{"formula": "KCuNiF6", "sg": "Pnma", "xc": "r2SCAN+U", "mean atomic volume [A^3/atom]": 14.3}
{"formula": "Li15Mn4O(PO4)3P4", "sg": "P-42m, tetragonal", "xc": "HSE06", "formation enthalpy [eV per atom]": -1.85}
{"formula": "ScVO4", "sg": "P2_12_12, orthorhombic", "observed": "ScVO4 (I41/amd): optical gap = 3.49 eV (77 K, lowest band of the luminescence excitation spectrum)", "xc": "r2SCAN", "theoretical electronic band gap [eV]": 3.04}
{"formula": "YbNbSiO5", "sg": "P-1, triclinic", "xc": "r2SCAN", "mean atomic volume [A^3/atom]": 12.3}
{"formula": "CrTiF8", "sg": "I4_1/a, tetragonal", "xc": "r2SCAN+U+rVV10", "remark": "the magnetic order is undecided", "net magnetization [μB per atom]": 0.00}
{"formula": "VSeS", "sg": "P6_3mc, hexagonal", "xc": "HSE06", "theoretical electronic band gap [eV]": 0.61}
{"formula": "Rb2BeC17", "sg": "P-62m, hexagonal", "xc": "r2SCAN+rVV10", "mean atomic volume [A^3/atom]": 13.9}
{"formula": "Zn2Ge5(NH2)4S10", "sg": "I-4, tetragonal", "xc": "HSE06", "net magnetization [μB per atom]": 0.00}
{"formula": "Er2Mn3Si", "sg": "R-3m, rhombohedral", "xc": "r2SCAN", "formation enthalpy [eV per atom]": -0.33}
{"formula": "Hf2Mo2N", "sg": "P4/mmm", "xc": "r2SCAN", "ρ [g cm⁻³]": 12.31, "ΔE vs. competing phases [meV atom⁻¹]": 44, "atomization energy per atom [eV per atom]": 6.58, "density of states at the Fermi energy [per eV per atom]": 0.42}
{"formula": "CsBiSe2", "sg": "R-3m", "xc": "r2SCAN+rVV10", "formation enthalpy [eV per atom]": -0.92}
{"formula": "ZnSc2CrO6", "sg": "P-1", "xc": "r2SCAN+U", "remark": "the magnetic order is undecided", "maximum local moment m_max [Bohr magnetons]": 1.52, "magnetic polarization J [T]": 0.19, "energy change from FM to the most stable non-FM ordering [meV per magnetic atom]": 0.0}
{"formula": "CaNiAu5As3", "sg": "P1, triclinic", "xc": "r2SCAN", "formation enthalpy [eV per atom]": -0.26}
{"formula": "Th2Se3", "sg": "P4_2/nmc, tetragonal", "xc": "r2SCAN", "mean atomic volume [A^3/atom]": 27.4}
{"formula": "Mn5ZrO8", "sg": "C222_1, orthorhombic", "xc": "HSE06", "theoretical Eg^dir [eV]": 1.97}
{"formula": "Mg2ZnO3", "sg": "Immm, orthorhombic", "xc": "r2SCAN", "net magnetization [μB per atom]": 0.00}
{"formula": "CaFe4Al6Si2", "sg": "Immm, orthorhombic", "xc": "r2SCAN", "formation enthalpy [eV per atom]": -0.30}
{"formula": "BiNbSb2Te6", "sg": "P-1, triclinic", "xc": "r2SCAN+rVV10", "maximum local moment m_max [Bohr magnetons]": 0.26, "magnetic polarization J [T]": 0.00, "modulus of the electron spin polarization P(EF) [%]": 0.00, "energy change from FM to the most stable non-FM ordering [meV per magnetic atom]": -5}
{"formula": "Fe5Co2Al7", "sg": "C2/m", "xc": "r2SCAN", "B0 [GPa]": 147}
{"formula": "SrCrTiO6", "sg": "I4/mmm", "xc": "r2SCAN", "mean atomic volume [A^3/atom]": 12.0}
{"formula": "Tl5Te2I", "sg": "I4/mcm, tetragonal", "xc": "r2SCAN+rVV10", "mean atomic volume [A^3/atom]": 34.3}
{"formula": "MnFeTe2(110) slab", "sg": "Pmma, orthorhombic", "xc": "r2SCAN+rVV10", "γ_surf [J m⁻²]": 0.50}
{"formula": "SrTiTeO5", "sg": "Pc, monoclinic", "xc": "r2SCAN", "ρ [g cm⁻³]": 5.32, "ΔE vs. competing phases [meV atom⁻¹]": 54, "atomization energy per atom [eV per atom]": 5.39}
{"formula": "KSrAs", "sg": "P4/nmm", "xc": "r2SCAN", "theoretical Eg^dir [eV]": 1.43}
{"formula": "RbNaCoMnSe3", "sg": "P212121", "xc": "HSE06", "formation enthalpy [eV per atom]": -1.05}
{"formula": "BaSnRuO5", "sg": "Pbam", "xc": "HSE06", "formation enthalpy [eV per atom]": -1.77}
{"formula": "Ta3SiBi2", "sg": "Cm, monoclinic", "xc": "PET-MAD, harmonic, on a structure that the potential relaxed and DFT didn't", "frequency of the softest zone-centre optic mode with a machine-learning interatomic potential (negative when imaginary) [cm^-1]": 5, "MLIP highest zone-center phonon frequency without the non-analytical correction [cm^-1]": 525, "lowest phonon frequency at cell-doubling wavevectors from a machine-learning potential (negative if imaginary) [cm^-1]": 2, "highest phonon wavenumber calculated with a machine-learning force field [cm^-1]": 525}
{"formula": "Ca3Y2Sb4", "sg": "Cc, monoclinic", "xc": "r2SCAN", "net magnetization [μB per atom]": 0.00}
{"formula": "FePO4", "sg": "C222_1, orthorhombic", "xc": "r2SCAN+U", "theoretical electronic band gap [eV]": 3.11}
{"formula": "Na3Li2Fe3Zr2Ti2O15", "sg": "P3, trigonal", "xc": "r2SCAN", "magnetization allowing for noncollinear spins [T]": 0.00, "net magnetization per magnetic atom after relaxation of the spin directions [Bohr magnetons]": 0.00}
{"formula": "ordered Ba1.5Sr0.5TaMoO6", "sg": "Pn-3m, cubic", "xc": "r2SCAN", "formation enthalpy [eV per atom]": -2.98}
{"formula": "rhombohedral Al4C3", "xc": "r2SCAN+rVV10", "net magnetization [μB per atom]": 0.00}